DFT (PBE) gives YHfCoNi [Pmc21] (+0.8% uniaxial strain along [100]) a calculated energy gap of 0.00 eV. DFT (PBEsol) predicts that ScPO4 [I-4, No. 82] (on the lattice of AlPO4) has a calculated energy gap of 5.33 eV. In the lab, unstrained ScPO4 (I41/amd) shows an optical gap of 7.5 eV (powder, exciton peak in VUV luminescence excitation spectrum). rev-vdW-DF2+U gives MgZnO2 [Cm, No. 8] a calculated energy gap of 2.38 eV. Experimentally, MgZnO2 (alloy, P63mc) has a band gap of 4.5 eV (film). rev-vdW-DF2 gives Ge8Se3Te5 [Cm] a calculated energy gap of 0.28 eV.